First-principles data

Formula & Symmetry & System & Method & Remark & Result & lab value \\
\hline
rhombohedral La$_2$OSeF$_2$ & R$\bar{3}$m & at 12 gigapascals & r²SCAN & - & mean electron effective mass 1.33 m_e & - \\
orthorhombic Sn$_3$Pd & Pmmn & under biaxial strain of +1% in the (001) plane, other dimensions fixed & MACE-MPA-0 (machine-learned potential) & - & energy relative to the unstrained cell 1.694 meV/atom; mean in-plane stress, positive in tension 1.096 GPa & - \\
tetragonal ZrHfO$_4$ & P$\bar{4}$m2 & under biaxial strain of +2.4% in the (001) plane, other dimensions fixed & PBEsol & - & energy relative to the unstrained cell 22.33 meV/atom; mean in-plane stress, positive in tension 13.45 GPa & - \\
tetragonal Hf$_2$Ge & I4/mcm & - & HISS+SOC & - & density of states within about 0.2 eV of the Fermi level 0.333 states/eV per atom & - \\
tetragonal HfSiSe & P4/nmm & (100) plane strained biaxially by +1% & r²SCAN & without LO-TO splitting & highest zone-center phonon frequency 336 cm-1 & - \\
hexagonal AlNiMg$_2$ & P6$_3$/mmc & -0.75% uniaxial strain parallel to [1$\bar{1}$00] & r²SCAN & - & calculated band gap 0.0 eV & - \\
orthorhombic HfTeF$_2$ & Pmmn & - & HSE06+BSE & - & median energy of the optical transitions 3.902 eV & - \\
cubic perovskite PbCsBr$_3$ & - & - & LDA & - & calculated band gap 1.1 eV & - \\
trigonal NbTeSe & P$\bar{3}$m1 & - & rVV10 & without LO-TO splitting & highest zone-center phonon frequency 277 cm-1 & - \\
monoclinic Mo$_2$TiS$_3$Se$_3$ & Cm & - & rVV10 & - & volume 20 Å³/atom & - \\
PdS2 & Pnnm & - & WC & - & density of states within about 0.2 eV of the Fermi level 0.517 states/eV per atom & - \\
1:2 ordered perovskite Nb$_2$NiBa$_3$O$_9$ & - & -1.5% uniaxial strain parallel to [11$\bar{2}$0] & r²SCAN & - & lattice constant a 5.757 Å; lattice constant c 7.098 Å; density 6.589 g/cm³; mean distance to the nearest neighbour 2.150 Å; shortest distance from Ba to its first shell of neighbours 2.836 Å; longest distance from Ba to its first shell of neighbours 2.906 Å & unstrained Nb2NiBa3O9 (P-3m1): a = 5.751 Å (powder); unstrained Nb2NiBa3O9 (1:2 ordered hexagonal perovskite, P-3m1): density = 6.554 g/cm³ (theoretical density from lattice parameters) \\